Calculated properties

[r2SCAN+rVV10] C4Cl7Ga2O4Rh (P-1): volume = 22 Å³/atom; vs experimental value: volume = 22.90 Å³/atom (diffraction)